Calculated properties

- PbCdSe2 (P63mc), -4.5% uniaxial strain along [11-20]: GLLB-SC hole mass (harmonic mean over directions) 0.375 m_e
- Zn2OCl2 (Fddd): mTASK hole mass (harmonic mean over directions) 1.126 m_e
- orthorhombic cesium lead bromide (Pnma, no. 62): BEEF-vdW volume 41.7 Å³/atom; vs lab value: volume = 39.66 Å³/atom (293 K, diffraction)
- Ca8Hg6AlCd (Cmmm, no. 65): SevenNet-l3i5 (machine-learned potential) volume 27.4 Å³/atom
- Sc4Rh8Zn2InGa (I4/mmm, no. 139): r2SCAN energy of formation -0.90 eV/atom
- CoPt2Pd (P4/mmm, no. 123): PET-OMat-S (machine-learned potential) lowest optical phonon at the zone centre (negative if imaginary) 79.74 cm⁻¹
- Ru5Ge (Cmmm, no. 65): optPBE-vdW density of states within about 0.2 eV of the Fermi level 1.074 states/eV per atom
- Cs2US4 (I4/mmm, no. 139): r²SCAN+D4 energy of formation -1.59 eV/atom
- C8H26Al2N4 (P-1, no. 2): r²SCAN+D4 (remark: doubtful: the cell isn't fully relaxed) mean electron mass 1.13 m_e
- NiAs-type barium oxide, -1.6% biaxial strain in the (11-20) plane: evGW0@r²SCAN onset of strong absorption (10 per μm) 5.082 eV, reflectance at 589 nm 11.57 %, refractive index at 589 nm 2.031, extinction coefficient at 589 nm 0.000, refractive index at 193 nm 2.437, extinction coefficient at 193 nm 0.902; vs lab value: unstrained BaO (rock-salt, Fm-3m): refractive index = 1.98 (at 589 nm)
- SrMg2Ag (Cmcm): BEEF-vdW volume 27.8 Å³/atom
- CdS (cadmium sulfide) (R3m, no. 160): SOGGA elastic constant C33 95.91 GPa, elastic constant C44 14.67 GPa, Poisson's ratio (Hill average) 0.378, longitudinal speed of sound in a polycrystal 4.183 km/s, transverse speed of sound in a polycrystal 1.855 km/s, elastic Debye temperature 214.5 K; vs lab value: CdS (P63mc): longitudinal speed of sound = 4.5 km/s (300 K), transverse speed of sound = 1.8 km/s (300 K); CdS (hexagonal, P63mc): Poisson's ratio = 0.38 (polycrystal, 293 K), Debye temperature = 215 K
- 15R-silicon carbide (R3m, no. 160), +1.6% uniaxial strain along [1-100]: OFR2 computed smallest direct gap 3.242 eV; vs lab value: unstrained SiC (3C, F-43m): smallest direct gap = 6.0 eV (298 K)
- SrZrTeO6 (P312): HSE06 computed band gap 4.64 eV
- Ca2AlCrF10 (P-1), at 6 GPa: AM05 largest spin moment on one atom 2.718 μB
- Ag2AsOF5 (Imm2), +1% biaxial strain in the (001) plane: SevenNet-l3i5 (machine-learned potential) energy relative to the unstrained cell 0.724 meV/atom, mean in-plane stress, positive in tension 0.628 GPa
- HfCo4Ge6 (I-42m, no. 121): rVV10 (remark: doubtful: it includes the strain energy of another functional's geometry) energy of formation -0.19 eV/atom
- Cr3HfCN3 (P4/mmm): v2-sregTM net moment 1.01 μB/atom
- MnGa4 (Im-3m, no. 229), +4.5% shear strain between [110] and [001]: rVV10 (remark: not the ground state) density of states within about 0.2 eV of the Fermi level 0.421 states/eV per atom, spin polarisation near the Fermi level 49.92 %, largest spin moment on one atom 0.676 μB, energy relative to the unstrained cell 7.022 meV/atom, shear stress 2.818 GPa; vs lab value: MnGa4 (Im-3m): ordered moment = 0.8 μB (for Mn, at 1.5 K, by neutron powder diffraction, on a polycrystal)
- Mg3HfTi2Ag6 (Cmmm, no. 65): r2SCAN longest distance from Mg to its first shell of neighbours 3.087 Å
- monoclinic Ba2BiTaO6, -1.5% biaxial strain in the (010) plane: PBEsol hole mass (harmonic mean over directions) 0.408 m_e, energy relative to the unstrained cell 5.869 meV/atom, mean in-plane stress, positive in tension -3.914 GPa
- Sc3S4 (C2/m, no. 12), -0.75% biaxial strain in the (010) plane: r2SCAN longest distance from Sc to its first shell of neighbours 2.618 Å, strain normal to the (010) plane 0.355 %
- LuScSi (I4/mmm, no. 139): BEEF-vdW (remark: doubtful: the average over energy may be far from the value at the Fermi level itself, and can even change the other way) density of states within about 0.2 eV of the Fermi level 1.170 states/eV per atom
- CuMoSe3Te (Pm, no. 6): LDA density of states within about 0.2 eV of the Fermi level 0.625 states/eV per atom